Computed values

1. CdZnGeSe4 [I-4], (001) biaxial strain, ε = -1.5%: MACE-MPA-0 (machine-learned potential) E_strain 2.220 meV/atom, ⟨σ_∥⟩ (tension positive) -0.894 GPa
2. In2CS [I-42d], [110] axis strained uniaxially by +3%: r²SCAN energy at which optical absorption first reaches 10 per micrometre 2.483 eV, 589 nm reflectivity 26.35 %, real refractive index (589 nm) 3.074, Im(ñ) at 589 nm 0.314, real refractive index (193 nm) 1.882, Im(ñ) at 193 nm 1.973
3. calcium hydride [Fm-3m]: SevenNet-l3i5 (machine-learned potential) cell volume per atom 13.3 Å³ per atom [experimental value: CaH2 (Pnma): volume 12.25 Å³/atom (150 K, diffraction)]
4. AuIn3P2Te2 [P-4m2]: TASK (remark: doubtful: the gap is so narrow that the bands may be inverted) CBM effective mass 0.03 m_e